Na2H2Te (space group C2/c, no. 15) / DFT (PBEsol) / static relative permittivity: 8.7
NaC9H7O7 (space group P-1, no. 2), -1.5% uniaxial strain along [001] / r2SCAN meta-GGA / static relative permittivity: 4.3
KSbF6 (space group Fm-3m, no. 225) / DFT (PBEsol) / static relative permittivity: 3.2
Li3N (space group P6/mmm), +1% biaxial strain in the (0001) plane / r²SCAN+D4 / static relative permittivity: 10.1 [experiment: unstrained Li3N (P6/mmm): static permittivity = 6 (along c, infrared reflectivity)]
RbCN (space group Pmmn, no. 59) / r2SCAN meta-GGA / static relative permittivity: 4.5
InAlS3 (space group R3c, no. 161) / DFT (PBEsol) / static relative permittivity: 18.1
RbIrS2 (space group P-3m1, no. 164) / DFT (PBEsol) / static relative permittivity: 11.0
Mg2CdZnO4 (space group Pm, no. 6), +1.6% uniaxial strain along [100] / DFT (PBEsol) / static relative permittivity: 8.0
RbScTe2 (space group P63/mmc, no. 194) / DFT (PBEsol) (remark: doubtful) / static relative permittivity: 16.2
GaAl4N2As3 (space group I-4m2, no. 119) / DFT (PBEsol) (remark: doubtful) / static relative permittivity: 14.8
rhombohedral UCdO4, +1.5% biaxial strain in the (0001) plane / r2SCAN meta-GGA / static relative permittivity: 22.1
Li2SiSO6 (space group R3, no. 146) / DFT (PBEsol) / static relative permittivity: 9.6
CdZn3S3Se (space group P3m1, no. 156) / DFT (PBEsol) (remark: doubtful) / static relative permittivity: 10.0
Li2HfF6 (space group P-31m, no. 162) / r2SCAN meta-GGA / static relative permittivity: 8.5
anatase-type ZrO2 (space group I41/amd) / DFT (PBEsol) / static relative permittivity: 15.6 [experiment: ZrO2 (phase not stated): static permittivity = 25]
YAuO2 (space group P63/mmc, no. 194), +3% uniaxial strain along [11-20] / DFT (PBEsol) / static relative permittivity: 12.4